1. Ra4Cu3TeO12 in No. 12: DFT (r2SCAN) largest atomic moment 0.93 μB, magnetisation 0.00 T, lead of parallel spins over the best other order -3 meV per magnetic atom
2. WBI2Cl4 in No. 51: r2SCAN+U+rVV10 largest atomic moment 1.86 μB, magnetisation 0.00 T, lead of parallel spins over the best other order -176 meV per magnetic atom
3. K2FeIO6 in Fm-3m: hybrid DFT (HSE06) largest atomic moment 4.06 μB, magnetisation 0.00 T, lead of parallel spins over the best other order -54 meV per magnetic atom
4. Cu2MnO4 in No. 74: DFT (r2SCAN) largest atomic moment 2.60 μB, magnetisation 0.17 T, size of the spin polarisation at Fermi level 100 %
5. GdSb2O4Cl in No. 123: r2SCAN+rVV10 largest atomic moment 6.88 μB, magnetisation 0.00 T, lead of parallel spins over the best other order -2 meV per magnetic atom
6. orthorhombic perovskite EuHfO3: DFT-PBE largest atomic moment 6.63 μB, magnetisation 0.00 T, lead of parallel spins over the best other order -4 meV per magnetic atom
7. LiMnGaF7 in No. 9: r2SCAN+U (remark: the magnetic order is undecided) largest atomic moment 3.28 μB, magnetisation 0.43 T, lead of parallel spins over the best other order 0.0 meV per magnetic atom
8. BiMnVO5 in P-1: DFT-PBEsol largest atomic moment 3.79 μB, magnetisation 0.00 T, lead of parallel spins over the best other order -16 meV per magnetic atom
9. Pd5O2F6 in No. 111: DFT (r2SCAN) (remark: the magnetic order is undecided) largest atomic moment 1.27 μB, magnetisation 0.04 T, size of the spin polarisation at Fermi level 1 %, lead of parallel spins over the best other order -98 meV per magnetic atom
10. K3W2Cl9 in No. 146: r2SCAN+U largest atomic moment 1.80 μB, magnetisation 0.00 T, lead of parallel spins over the best other order -352 meV per magnetic atom
11. KMn2F6 in No. 225: r2SCAN+U largest atomic moment 3.87 μB, magnetisation 0.81 T, size of the spin polarisation at Fermi level 100 %, lead of parallel spins over the best other order 17.9 meV per magnetic atom
12. Mn3CoN in No. 221: DFT (r2SCAN) largest atomic moment 3.11 μB, magnetisation 2.37 T, size of the spin polarisation at Fermi level 36 %, lead of parallel spins over the best other order 19 meV per magnetic atom
13. ZnMnF4 in No. 13: r2SCAN+U largest atomic moment 4.25 μB, magnetisation 0.00 T, lead of parallel spins over the best other order -1 meV per magnetic atom
14. K3Mn2OsH9 in R-3m: r2SCAN+rVV10 largest atomic moment 3.63 μB, magnetisation 0.00 T, lead of parallel spins over the best other order -45 meV per magnetic atom
15. MnCu in No. 53: DFT (r2SCAN) largest atomic moment 3.75 μB, magnetisation 0.00 T, size of the spin polarisation at Fermi level 0.0 %, lead of parallel spins over the best other order -269.4 meV per magnetic atom
16. LuFe4Hf3O12 in P1: r2SCAN+U largest atomic moment 3.94 μB, magnetisation 0.00 T, lead of parallel spins over the best other order -31 meV per magnetic atom
17. LiMnP in No. 129: r2SCAN+rVV10 largest atomic moment 3.80 μB, magnetisation 0.00 T, lead of parallel spins over the best other order -540 meV per magnetic atom
18. Li3Ti3O7 in No. 146: DFT (r2SCAN) largest atomic moment 0.27 μB
19. CuCrF5 in C2/c: DFT (r2SCAN) largest atomic moment 2.33 μB, magnetisation 0.00 T, lead of parallel spins over the best other order -29.6 meV per magnetic atom
20. NiMn2SbO6 in No. 1: PBE+U largest atomic moment 4.09 μB, magnetisation 0.00 T, lead of parallel spins over the best other order -15 meV per magnetic atom
21. VCl3 in No. 193: r2SCAN+rVV10 (remark: the magnetic order is undecided) largest atomic moment 1.63 μB, magnetisation 0.00 T
22. fresnoite-type Rb2V3O8: r2SCAN+U (remark: the magnetic order is undecided) largest atomic moment 0.66 μB, magnetisation 0.05 T, lead of parallel spins over the best other order 0.0 meV per magnetic atom
23. Li3Ni2SbO6 in No. 12: DFT-PBE largest atomic moment 1.53 μB, magnetisation 0.00 T, lead of parallel spins over the best other order -8 meV per magnetic atom [measured: ordered moment = 1.62 μB (for Ni, low-temperature neutron powder diffraction)]
24. Eu2SiSe4 in No. 11: r2SCAN+rVV10 (remark: the magnetic order is undecided) largest atomic moment 6.90 μB, magnetisation 0.88 T, lead of parallel spins over the best other order 1 meV per magnetic atom
25. LiMnO2 in No. 59: DFT (r2SCAN) largest atomic moment 3.16 μB, magnetisation 0.00 T, lead of parallel spins over the best other order -132.7 meV per magnetic atom [measured: ordered moment = 3.69 μB (for Mn, at 11 K, by neutron diffraction, on a powder)]
26. SrCrCl4 in No. 140: r2SCAN+U largest atomic moment 3.44 μB, magnetisation 0.00 T, lead of parallel spins over the best other order -7 meV per magnetic atom
27. Ca2FeCrO4 in No. 139: DFT (r2SCAN) largest atomic moment 3.34 μB, magnetisation 0.00 T, lead of parallel spins over the best other order -118.8 meV per magnetic atom
28. MnNi4H4 in No. 87: DFT (r2SCAN) largest atomic moment 3.49 μB, magnetisation 0.78 T, size of the spin polarisation at Fermi level 14 %, lead of parallel spins over the best other order 35.8 meV per magnetic atom
29. SrCuGe2O6 in No. 15: r2SCAN+rVV10 largest atomic moment 0.70 μB, magnetisation 0.00 T, lead of parallel spins over the best other order -7 meV per magnetic atom
30. Ti2Cu2Sn in P4/mbm: DFT (r2SCAN) (remark: the magnetic order is undecided) largest atomic moment 0.22 μB, magnetisation 0.00 T, size of the spin polarisation at Fermi level 0.0 %, lead of parallel spins over the best other order -1 meV per magnetic atom
31. TiCl3 in C2/m: r2SCAN+rVV10 largest atomic moment 0.61 μB, magnetisation 0.00 T, lead of parallel spins over the best other order -102 meV per magnetic atom
32. TiCr2H4 in No. 139: DFT (r2SCAN) largest atomic moment 2.34 μB, magnetisation 0.00 T, size of the spin polarisation at Fermi level 0.0 %, lead of parallel spins over the best other order -393 meV per magnetic atom